First-principles data

formula  symmetry  system  experiment  functional  remark  result
CdZn3S2Se2  Cm  In substituting for Zn (next to 4 Se), under +2.4% of biaxial strain in the (11-20) plane (on the ordered crystal's own axes), 1 in 12  -  GGA-PBEsol  -  lattice constant a 7.026 Å; lattice constant b 3.946 Å; lattice constant c 13.52 Å; mean distance from the doped site to its 4 nearest neighbours 2.651 Å; change in volume per atom 1.477 %
yttrium niobate  P2_1, monoclinic  -  -  SevenNet-0 (machine-learned potential)  -  formation energy -3.02 eV/atom
zirconium(IV) sulfide  P6_3mc, hexagonal  ultrathin sheet, 3 layers  -  DFT-LDA  doubtful  electron affinity 5.60 eV
GaAlNP  Pmm2  -  -  r²SCAN+D3(BJ)  -  density of states within about 0.4 eV of the Fermi level 0.031 states/eV per atom
(10-10) w-boron nitride surface  P6_3mc, hexagonal  6.6 Å film  -  GGA-PBE  -  surface energy -0.62 J/m2
ZrSeTe  P3m1, trigonal  ultrathin sheet, 4 layers  -  LDA (VWN)  -  density of states within about 0.2 eV of the Fermi level 0.267 states/eV per atom
ordered CdSe0.5Te0.5  P3m1, trigonal  Bi_{Te}, 1 in 9  -  HSE06 hybrid DFT  -  largest spin moment on one atom 0.258 μB
(110) zinc blende gallium(III) nitride surface  F-43m, cubic  8.0 Å film  GaN (P63mc): ionisation energy 7.5 eV (p-type; sum of electron affinity and band gap)  HSE06@PBE  -  ionization energy 6.61 eV
HfWCo2Si2  Pmc21  -  -  PET-OMat-S (machine-learned potential)  -  lowest optical phonon at the zone centre (negative if imaginary) 103.2 cm⁻¹
Hf3ZrS5Se3  Cm, monoclinic  vanadium replacing hafnium (next to 4 S and 2 Se), 1 in 6  -  PET-OMat-S+D3(BJ) (machine-learned potential)  -  substitution energy 2.86 eV
Ge2Si5C5  Cm  -  -  r2SCAN meta-GGA  -  formation energy 0.54 eV/atom
(001) aluminum orthophosphate surface  P2_1, monoclinic  9.0 Å film  -  PBE0@PBE  -  electron affinity 3.11 eV
PdNiGe  P3m1, trigonal  -  -  GGA-PBE  -  formation energy -0.30 eV/atom
FeB-type lanthanum monosilicide  -  -  -  GGA-PBEsol  -  density of states within about 0.2 eV of the Fermi level 0.869 states/eV per atom
Hf3Zr3N4O6  Cm, monoclinic  neutral V_{Zr} (site 3 of 3), 32-atom cell  -  r2SCAN meta-GGA  -  net spin moment of the cell 4 μB; largest spin moment on one atom 1.090 μB
CuGaSSe  P3m1  -  -  r²SCAN+D3(BJ)  -  density of states within about 0.4 eV of the Fermi level 0.215 states/eV per atom
Na2MgSn  P6_3/mmc, hexagonal  -  volume 27.85 Å³/atom (293 K, diffraction)  PET-OMAD-S (machine-learned potential)  -  volume 27.2 Å³/atom
Sc3In2N5  I4/mmm  -  -  GGA-PBE  doubtful: it includes the strain energy of another functional's geometry  formation energy -1.03 eV/atom
CdCl2-type CoCl2  R-3m  sheet, 3 layers  -  rVV10  -  ionization energy 6.59 eV
CsK3F4  Pm-3m  -  -  B3LYP  doubtful: it includes the strain energy of another functional's geometry  energy of mixing from CsF and KF in the Fm-3m structure 52.38 meV/atom
α-stannous oxide  P4/nmm, tetragonal  N_{O}, 5% N  -  rVV10  -  density of states within about 0.4 eV of the Fermi level 0.096 states/eV per atom
brucite MgH2O2  P-3m1  sheet, 1 layer  -  DFT-LDA  -  hole mass (harmonic mean over directions) 1.139 m_e
Ga5N2Sb2As  C2  -  -  MS2  doubtful: it includes the strain energy of another functional's geometry  energy of mixing from Ga5N2As3 and Ga5N2Sb3 in the C2 structure 16.88 meV/atom
(110) fcc titanium surface  -  8.6 Å film  bulk Ti (P63/mmc): band gap 0 eV (a metal, no gap)  rev-vdW-DF2  -  calculated band gap 0.00 eV
In5GaP6  P3m1, trigonal  neutral V_{In} (site 3 of 5), 36-atom cell, from the pure elements  -  GGA-PBEsol  -  formation energy 4.08 eV
α-gallia  -  neutral V_{Ga}, 40-atom cell, Ga-rich  -  PET-OMat-S (machine-learned potential)  -  formation energy 8.56 eV
niobium subcarbide  -  slab model of the (100) surface, about 11 Å thick, with W for the outermost Nb  -  r2SCAN meta-GGA  -  density of states within about 0.2 eV of the Fermi level 0.564 states/eV per atom
Sb2BiBrI2  P2_1, monoclinic  -  -  r2SCAN meta-GGA  doubtful: it relaxed to a cell whose proportions differ from the given one's by over 8%  volume 36.3 Å³/atom
PtPdGeSi  Pmn2_1, orthorhombic  -  -  GGA-PBEsol  -  volume 15.4 Å³/atom
B2PN  P-4m2, tetragonal  -  -  GFN1-xTB (tight binding)  -  calculated widest gap near the Fermi level 2.774 eV; calculated gap between filled and empty levels 2.774 eV
NaLiSe  F-43m  -  -  AM05  -  calculated band gap 2.57 eV
NaCl-type cadmium selenide  -  -  CdSe (P63mc): shear modulus 15.29 GPa (polycrystal, 295 K, from pulse-echo speeds of sound), Young's modulus 41 GPa (polycrystal, 298 K), Poisson's ratio 0.37  GGA-PBEsol  -  shear modulus (Hill average) 32.86 GPa; Young's modulus (Hill average) 85.77 GPa; elastic constant C11 139.9 GPa; elastic constant C12 39.98 GPa; elastic constant C44 24.68 GPa; Poisson's ratio (Hill average) 0.305